- NaCl-type tin selenide, uniaxially strained by -4.5% along [111]: LDA cell volume per atom 25.3 Å3/atom; vs observed: unstrained SnSe (Fm-3m): volume = 27.27 Å³/atom (diffraction)
- Al3 As1 P1 Sb1 in C222$_1$, at 4.5 GPa: BEEF-vdW cell volume per atom 23.2 Å3/atom
- WC-type niobium nitride: MACE-MPA-0 (machine-learned potential) cell volume per atom 10.9 Å3/atom; vs observed: volume = 10.44 Å³/atom (diffraction)
- Co3 Hf5 in P4/mmm: vdW-DF-cx cell volume per atom 16.6 Å3/atom
- Mg1 Sc2 in Cmcm: r2SCAN+D3(BJ) cell volume per atom 23.3 Å3/atom
- Al1 Pt1 W6 in Pm$\bar{3}$: r²SCAN cell volume per atom 15.5 Å3/atom
- Cd2 S1 Te1 in R3m: PET-OMAD-S (machine-learned potential) cell volume per atom 29.2 Å3/atom
- GaAl2N3 in P3m1, at 1.5 GPa: r²SCAN cell volume per atom 10.7 Å3/atom
- Ca3 Ga6 Li1 Ru2 in R3m: PET-OMat-S (machine-learned potential) cell volume per atom 18.8 Å3/atom
- Al1 Ni2 Pd1 in P4/mmm, uniaxially strained by -1% along [001]: GGA-PBEsol cell volume per atom 12.0 Å3/atom
- Fe1 Ni1 Pt2 in P4/mmm: r²SCAN cell volume per atom 13.5 Å3/atom
- Mg1 Pd2 Zr1 in Fm$\bar{3}$m: r²SCAN cell volume per atom 17.3 Å3/atom
- Al1 Ga4 In1 P4 Sb2 in P1: r2SCAN+SOC cell volume per atom 23.8 Å3/atom
- CsHO in Cmc21, +3% biaxial strain in the (001) plane: r2SCAN+D3(BJ) cell volume per atom 18.7 Å3/atom
- Ag1 Ba2 Fe1 O6 in Fm$\bar{3}$m: r²SCAN (remark: not the ground state) cell volume per atom 13.1 Å3/atom
- Al1 Pt2 Rh1 in P4/mmm: optPBE-vdW cell volume per atom 14.9 Å3/atom
- Mo1 Ni1 Ti2 in P4/mmm: r2SCAN+SOC cell volume per atom 14.6 Å3/atom
- Ba1 Br1 Cl1 H1 in Pm, at 2 GPa: TM cell volume per atom 24.9 Å3/atom
- InScCu2O2Te2 in P4mm: SevenNet-l3i5 (machine-learned potential) cell volume per atom 19.3 Å3/atom
- Rh2 Zr1 in P6$_3$/mmc: SevenNet-0 (machine-learned potential) cell volume per atom 16.5 Å3/atom
- low-pressure magnesium boron nitride, at 8 GPa: SOGGA cell volume per atom 11.6 Å3/atom; vs observed: Mg3BN3 (P63/mmc) at ambient pressure: volume = 12.46 Å³/atom (diffraction)
- Al1 Ga1 N2 in P4/nmm, at 5 GPa: SCAN cell volume per atom 8.6 Å3/atom
- Hf1 S4 Zr1 in P2/m: r2SCAN+D3(BJ) cell volume per atom 22.8 Å3/atom
- Ga1 Hf2 O1 in P6$_3$/mmc: AM05 cell volume per atom 14.8 Å3/atom
- As2 B4 P1 Sb1 in Pmm2: PET-OMat-S (machine-learned potential) cell volume per atom 14.4 Å3/atom
- Ti2NiPd in P4mm: GGA-PBEsol cell volume per atom 14.2 Å3/atom
- Ag1 I4 Li1 Na2 in I$\bar{4}$2m: r²SCAN cell volume per atom 38.9 Å3/atom
- Si9 Sn1 in Imm2: GGA-PBEsol cell volume per atom 21.2 Å3/atom
- LiCo2Si in Fm-3m: mBEEF cell volume per atom 9.7 Å3/atom
- MgRh2In in Fm-3m: AM05 cell volume per atom 15.6 Å3/atom
- TiAu3In2 in P4/mmm: GGA-PBEsol cell volume per atom 18.5 Å3/atom
- zinc metatitanate in Cmc2$_1$, uniaxially strained by -1.5% along [010]: SevenNet-0+D3(BJ) (machine-learned potential) cell volume per atom 10.6 Å3/atom